Computed values

Task: estimate the PBE0@PBE result for a neutral missing oxygen atom (VO) (site 4 of 4) in zirconia (space group C2/m) (calculated in a cell of 36 atoms).
Answer: theoretical largest energy gap near the Fermi level 3.481 eV and theoretical E_gap (HOMO-LUMO) 3.389 eV
Experiment gives undoped ZrO2 (phase not stated) a band gap of 5.8 eV.

Q: What does DFT (PBEsol) give for substitutional gold on the magnesium site (AuMg) (site 2 of 2) in ordered Mg₀.₄Zn₀.₆O (space group Cm) (Au doping level: 25%)?
A: The theoretical largest energy gap near the Fermi level is 0.760 eV and the theoretical E_gap (HOMO-LUMO) is 0.000 eV.
Experimentally, Mg0.4Zn0.6O (alloy, wurtzite, P63mc) has an optical gap of 4.35 eV (film, 298 K, approximate, excitonic absorption edge, barrier layers, optical transmittance).

Q: What does DFT-LDA give for substitutional copper on the hafnium site (CuHf) in monoclinic hafnium oxide (on 1 of 8 sublattice sites)?
A: The theoretical largest energy gap near the Fermi level is 3.547 eV and the theoretical E_gap (HOMO-LUMO) is 0.078 eV.
As measured, undoped HfO2 (monoclinic, P21/c) has a band gap of 5.8 eV.

Task: estimate the r2SCAN meta-GGA result for substitutional chlorine on the oxygen site (ClO) (site 2 of 4) in CdZn₂O₃ (space group R3) (on 1 of 12 sublattice sites).
Answer: theoretical largest energy gap near the Fermi level 0.610 eV and theoretical E_gap (HOMO-LUMO) 0.000 eV

Q: What does DFT (PBEsol) give for a neutral zirconium antisite on the hafnium site (ZrHf) (site 1 of 2) in ordered Zr₀.₂₅Hf₀.₇₅O₂ (space group P2/m) (calculated in a cell of 24 atoms)?
A: The theoretical largest energy gap near the Fermi level is 3.759 eV and the theoretical E_gap (HOMO-LUMO) is 3.759 eV.

Task: estimate the PBE0+D4 result for orthorhombic magnesium silicon nitride (space group Pna2₁).
Answer: theoretical largest energy gap near the Fermi level 6.229 eV and theoretical E_gap (HOMO-LUMO) 6.229 eV
Experimentally, MgSiN2 (Pna21) has a band gap of 5.6 eV (X-ray emission and absorption).

Q: What does DFT (PBE) give for substitutional nitrogen on the oxygen site (NO) (site 2 of 5) in La₅YO₉ (space group R3) (on 1 of 18 sublattice sites)?
A: The theoretical largest energy gap near the Fermi level is 3.217 eV and the theoretical E_gap (HOMO-LUMO) is 0.000 eV.

Q: What does HSE06@PBE give for WMo3SeTe7 (space group P3m1)?
A: The theoretical largest energy gap near the Fermi level is 0.811 eV and the theoretical E_gap (HOMO-LUMO) is 0.811 eV.

Q: What does r2SCAN meta-GGA give for P substituting for Te (site 2 of 3) in Cd2Zn4S3Te3 (space group Cm) (1 in 9)?
A: The theoretical largest energy gap near the Fermi level is 1.039 eV and the theoretical E_gap (HOMO-LUMO) is 0.000 eV.

Q: What does r2SCANh give for ordered Hg₀.₅Zn₀.₅S (space group P6₃mc)?
A: The theoretical largest energy gap near the Fermi level is 1.403 eV and the theoretical E_gap (HOMO-LUMO) is 1.403 eV.

Task: estimate the r2SCAN meta-GGA result for C substituting for P in In6P3SbAs2 (space group P31m) (1 in 9).
Answer: theoretical largest energy gap near the Fermi level 0.218 eV and theoretical E_gap (HOMO-LUMO) 0.000 eV

Task: estimate the optB88-vdW result for substitutional cadmium on the indium site (CdIn) in ordered In₀.₂₅Ga₀.₇₅S (space group P3m1) (on 1 of 4 sublattice sites).
Answer: theoretical largest energy gap near the Fermi level 0.948 eV and theoretical E_gap (HOMO-LUMO) 0.000 eV

Task: estimate the B3LYP result for a neutral missing selenium atom (VSe) in ZrSnS₃Se (space group P3m1) (calculated in a cell of 24 atoms) (remark: doubtful: the moment doesn't fit the electron count, so bands are partly filled on this k-mesh).
Answer: theoretical largest energy gap near the Fermi level 0.982 eV, theoretical E_gap (HOMO-LUMO) 0.000 eV, total spin magnetic moment of the cell 1 μB and max. atomic spin moment m_s 0.134 μB

Task: estimate the r2SCAN meta-GGA result for S substituting for N (site 4 of 4) in Ge3Si3N8 (space group Imm2) (1 in 16).
Answer: theoretical largest energy gap near the Fermi level 1.302 eV and theoretical E_gap (HOMO-LUMO) 0.000 eV

Task: estimate the DFT (PBEsol) result for substitutional bismuth on the tellurium site (BiTe) in a sheet of molybdenum ditelluride (on 1 of 24 sublattice sites).
Answer: theoretical largest energy gap near the Fermi level 1.023 eV and theoretical E_gap (HOMO-LUMO) 0.000 eV

Task: estimate the GLLB-SC result for wurtzite GaP (space group P63mc).
Answer: theoretical largest energy gap near the Fermi level 2.143 eV and theoretical E_gap (HOMO-LUMO) 2.143 eV
In the lab, GaP (wurtzite, P63mc) shows a band gap of 2.13 eV (nanostructure, 4 K).

Q: What does DFT (PBEsol) give for a neutral missing nitrogen atom (VN) (site 4 of 4) in alpha-germanium nitride (calculated in a cell of 28 atoms) (remark: doubtful: the moment doesn't fit the electron count, so bands are partly filled on this k-mesh)?
A: The theoretical largest energy gap near the Fermi level is 1.431 eV and the theoretical E_gap (HOMO-LUMO) is 0.000 eV.

Q: What does HSE06@PBE give for Pb₆S₅Se (space group P2/m)?
A: The theoretical largest energy gap near the Fermi level is 0.740 eV and the theoretical E_gap (HOMO-LUMO) is 0.740 eV.

Q: What does DFT (PBE) give for substitutional indium on the silicon site (InSi) (site 5 of 5) in ordered Ge₀.₁₂₅Si₀.₈₇₅ (space group C2/m) (In doping level: 7.14%)?
A: The theoretical largest energy gap near the Fermi level is 0.282 eV and the theoretical E_gap (HOMO-LUMO) is 0.000 eV.

Q: What does HSE06@PBE give for Zn substituting for Cd in rock-salt CdS (space group Fm-3m) (1 in 16)?
A: The theoretical largest energy gap near the Fermi level is 1.097 eV and the theoretical E_gap (HOMO-LUMO) is 1.097 eV.
Experimentally, undoped CdS (phase not stated) has a band gap of 2.4 eV (bulk crystal).

Q: What does PBE+U give for substitutional fluorine on the oxygen site (FO) in titanium dioxide (space group Fd3̄m) (F doping level: 6.25%)?
A: The theoretical largest energy gap near the Fermi level is 3.444 eV and the theoretical E_gap (HOMO-LUMO) is 0.000 eV.
In experiments on undoped TiO2 (phase not stated), the band gap is 3.0 eV (bulk).

Task: estimate the DFT (PBEsol) result for BaSrTiZrO6 (space group F-43m).
Answer: theoretical largest energy gap near the Fermi level 2.355 eV and theoretical E_gap (HOMO-LUMO) 2.355 eV

Q: What does r2SCAN+D3(BJ)-ATM give for substitutional bismuth on the germanium site (BiGe) in ordered Ge₀.₅Sn₀.₅O₂ (space group Cmmm) (on 1 of 4 sublattice sites)?
A: The theoretical largest energy gap near the Fermi level is 0.816 eV and the theoretical E_gap (HOMO-LUMO) is 0.000 eV.

Q: What does HSE06@PBE give for SiPBr (space group Ima2)?
A: The theoretical largest energy gap near the Fermi level is 1.654 eV and the theoretical E_gap (HOMO-LUMO) is 1.654 eV.